Calculated properties

Compound  Space group  System  Functional  Remark  Calculated band gap Eg [eV]  measured
In3GaSe4  #156  -0.8% strain applied along the [11-20] axis  PBE0@PBE  -  1.75  -
B-Ta2O5  C2/c  -1.5% uniaxial strain along [100]  HSE06  -  4.77  unstrained Ta2O5 (phase not stated): band gap = 4.2 eV (300 K)
Ga2Al4P3Sb3  Pmm2  -  PBE0-1/3  -  2.26  -
cinnabar CdTe  P3121  +1.2% shear strain between [11-20] and [0001]  HSE06  doubtful  0.85  unstrained CdTe (F-43m): band gap = 1.44 eV
Hf2Pt2S3Se5  #156  under an applied pressure of 8 GPa  rev-vdW-DF2  -  0.00  -
ZrPd2Si3  #139  -  PBEsol  -  0.00  -
MgHfSi2O7  #5  -  LDA  -  4.84  -
Pt7AlGe2  #139  -  LDA  -  0.00  -
TaMo7  #71  -  r²SCAN  -  0.00  -
LiNbRuGe  #216  constrained to the LiNbRuSi lattice  r²SCANh  -  1.03  -
ScGeBiTe4  -  sheet, +1.5% biaxial strain in its plane  HSE06  -  1.19  -
CoPdAu2In  #156  +2% strain applied along the [0001] axis  PBEsol  -  0.00  -
Sr2CaRuO6  I4/m  -2.4% biaxial strain in the (001) plane  HSE06  doubtful  0.71  -
YGaCl6  #148  -  HSE06  -  4.33  -
CdZn5SSe5  #156  uniaxial strain ∥ [11-20]: -2.4%, transverse dimensions constant  r²SCAN0  -  3.30  -
Ni3Au3Sn2  #6  -  LDA  -  0.00  -
CdPb3Zn4Se8  #156  constrained to the CdHg3Zn4Se8 lattice  r²SCAN+rVV10  -  0.78  -
ZnSc2GeN4  #121  -  HSE06  -  3.35  -
SnHgZn2S4  #121  -  HSE06  -  1.90  -
Na2PdO3  #12  -  LDA+U  -  1.07  -
NaLiCuF6  P-31c  -  r²SCAN  -  0.00  -
cubic Laves phase UAl2  -  +2.4% strain applied along the [001] axis  HSE06  -  0.00  unstrained UAl2 (Fd-3m): band gap = 0 eV (a metal, no gap)
MgAgAlSe3  #8  -  HSE06  -  1.84  -
SnVMoS6  #156  under an applied pressure of 1 GPa  TASK  -  0.00  -